Simulation summary

hexagonal Li3P (P63/mmc) was studied in HSE06, where its calculated band gap equals 1.29 eV.
Within mBEEF, Fe2La2O3S2 (I4/mmm) is found to have a calculated band gap of 0.00 eV.
Within r2SCAN+D3(BJ), Ga2Te2BrI (Cm) (on the lattice of Al2Te2BrI) is found to have a calculated band gap of 1.25 eV.
ScYN2 (Cmmm) was studied in SCAN, where its calculated band gap equals 0.45 eV.
Within HSE06, AgTa (C2/m) is found to have a calculated band gap of 0.00 eV.
PbZr3 (P63/mmc) (on the lattice of Zr3Ga) was studied in PBEsol+SOC, where its calculated band gap equals 0.00 eV. Measurements on unstrained PbZr3 (A15, Pm-3n) find a band gap of 0 eV (a metal, no gap).
AuRuHfMg (F-43m) was studied in r²SCAN, where its calculated band gap equals 0.00 eV.
Within r²SCAN, Ti6PdAg (Pm-3) is found to have a calculated band gap of 0.00 eV.
Within r²SCAN, LiCaRuGa3 (R3m) (-1.5% biaxial strain in the (0001) plane) is found to have a calculated band gap of 0.00 eV.
CuCd2GaSe4 (I-4) (-3.6% biaxial strain in the (110) plane) was studied in GLLB-SC, where its calculated band gap equals 0.93 eV.
Within PBEsol, zinc-blende gallium nitride (+3.6% shear strain between [110] and [001]) is found to have a calculated band gap of 1.60 eV. In experiments on unstrained GaN (β, F-43m), the band gap is 3.23 eV (300 K, direct).
PtCoZnGa (F-43m) was studied in MS-PBEl (remark: not the ground state), where its calculated band gap equals 0.00 eV.
Zn5CdS4Se2 (P3m1) (+2.25% shear strain between [11-20] and [1-100]) was studied in PBEsol+D3(BJ), where its calculated band gap equals 0.64 eV.
Within r²SCAN, pyrite-type GeN2 (Pa-3) (+1.5% biaxial strain in the (001) plane) is found to have a calculated band gap of 2.66 eV.
Ga3P2Sb (I-4m2) (at 1.5 GPa) was studied in N12, where its calculated band gap equals 0.71 eV. In the lab, Ga3P2Sb (alloy, F-43m) shows a band gap of 1.7 eV (film, spectroscopic ellipsometry).
Within rVV10, Bi2Sn2STe4 (P-3m1) is found to have a calculated band gap of 0.27 eV.
Within revM11, ordered Rb0.5K0.5AgSe (P-3m1) is found to have a calculated band gap of 5.57 eV.
AuCoPd2As2 (P-4m2) was studied in HSE06, where its calculated band gap equals 0.00 eV.
Y2EuO4I (P4/mmm) was studied in PBEsol, where its calculated band gap equals 0.00 eV.
BaAu2PbTe4 (I222) was studied in GAM (remark: doubtful: it relaxed to a cell whose proportions differ from the given one's by over 8%), where its calculated band gap equals 0.32 eV.
ZnCu6Pt (P4/mmm) was studied in HSE06, where its calculated band gap equals 0.00 eV.
Within r²SCAN, MgTa2O6 (magnesium tantalate) (C2/m) is found to have a calculated band gap of 5.02 eV. In the lab, MgTa2O6 (P42/mnm) shows a band gap of 4.28 eV (absorption edge in optical transmission).
TaWNb2C4 (Cm) was studied in HSE06, where its calculated band gap equals 0.00 eV.
Within HSE06, Sc5C3N (P63mc) is found to have a calculated band gap of 0.68 eV.